DFT results

γ-GeSi2N4, external pressure of 7.5 GPa
functional: GFN1-xTB (tight binding)
average volume per atom: 9.2 Å3/atom

hexagonal Zr3Cu2NiGa3 (space group P-62m)
functional: DFT (r2SCAN)
mass per unit volume: 7.736 g/cm³
mean nearest-neighbour (NN) spacing: 2.556 Å
unit-cell edge length a: 6.515 Å
length of lattice vector c: 3.904 Å
⟨d⟩ from the Cu site to its 9 NNs: 2.684 Å

monoclinic TiSn2Se6 (space group C2/m)
functional: hybrid DFT (HSE06)
computed band gap Eg: 0.46 eV

rhombohedral Mo3Co3Al2 (space group R32), external pressure of 8 GPa
functional: DFT (r2SCAN)
volume change: -3.377 %

CoBr3 (space group C2/m)
functional: PBE0
computed smallest direct gap: 3.293 eV

tetragonal ordered Sc0.5Ga0.25Al0.25N (space group I-4)
functional: PBEsol on HSE06 bands with spin–orbit coupling
electron mobility (directional average, 300 K): 93.54 cm2/V·s
basal-plane electron mobility at 300 K: 94.64 cm2/V·s
c-axis component of the electron mobility tensor at 300 K: 91.36 cm2/V·s
electron mobility (strain-plane average, 300 K): 94.64 cm2/V·s
electron mobility μe normal to the strain plane at 300 K: 91.36 cm2/V·s

cubic HfV2O7 (space group Pa-3)
functional: DFT-PBEsol
lowest ω_opt(Γ) (< 0 if imaginary): 47.37 cm-1
average ε∞: 4.099
directionally averaged long-wavelength refractive index: 2.025
optical anisotropy Δn (ne − no): 0.000

TiRu2P2 (space group I4/mmm)
functional: PET-MAD-S 1.6 (machine-learned potential)
average volume per atom: 14.1 Å3/atom

h-BN (space group P63/mmc), +2.4% biaxial strain in the (0001) plane
functional: MN15
computed band gap Eg: 6.90 eV
observed: unstrained BN (hexagonal, P63/mmc): band gap 5.9 eV (direct)

cubic ordered Ni2Sn0.5Si0.5O4 (space group F-43m), external pressure of 2 GPa
functional: hybrid DFT (HSE06)
remark: without LO-TO splitting
ω_max(Γ): 801 cm-1

trigonal RbLiZnO2 (space group P3m1)
functional: DFT (r2SCAN)
ΔHf: -1.65 eV per atom

rhombohedral Mo4N3 (space group R-3m)
functional: PET-MAD-S 1.6 (machine-learned potential)
remark: without LO-TO splitting
ω_max(Γ): 592 cm-1

cubic Rh2CuGe (space group Fm-3m)
functional: DFT-PBEsol
e-ph coupling constant: 0.130
electron mean free path (EMFP) at 300 K: 25.39 nm

orthorhombic PbCdSe2 (space group Pmc21)
functional: OFR2
average volume per atom: 31.8 Å3/atom

orthorhombic Ti5Al (space group Cmmm)
functional: PBEsol+DMFT
long-time d-shell moment in the paramagnet (maximum over sites): 0.280 μ_B
largest equal-time local magnetic moment of any d shell: 1.687 μ_B
mass enhancement factor: 1.254

trigonal Se (space group P3121), -1% biaxial strain in the (10-10) plane
functional: PET-OMat-S+D3(BJ) (machine-learned potential)
average volume per atom: 25.1 Å3/atom
observed: unstrained Se (P3121): volume 27.26 Å³/atom (diffraction)